Computed values

[PBEsol+U] MnO [Cmc21]: largest spin moment on one atom = 4.424 μB [measured: MnO (Fm-3m): ordered moment = 5 μB (for Mn, neutron diffraction)]
[HSE06] CdRhF6 [No. 148]: largest spin moment on one atom = 0.798 μB
[r2SCAN+rVV10] CoPtF6 [No. 148]: largest spin moment on one atom = 2.701 μB
[LDA] AgMnInS3 [No. 1]: largest spin moment on one atom = 3.848 μB
[vdW-DF2] ScSbNi2O6 [R3] (remark: not the ground state): largest spin moment on one atom = 1.583 μB [measured: ordered moment = 1.72 μB (for Ni, 4 K, neutron powder diffraction)]
[r2SCAN+D4] CuC2N2Se2 [No. 2], at the lattice parameters of CuC2N2S2: largest spin moment on one atom = 0.498 μB
[HISS] MnHgCl2 [No. 12]: largest spin moment on one atom = 4.650 μB
[HSE06] BeMn4Se2Te3 [No. 8] (remark: not the ground state): largest spin moment on one atom = 4.660 μB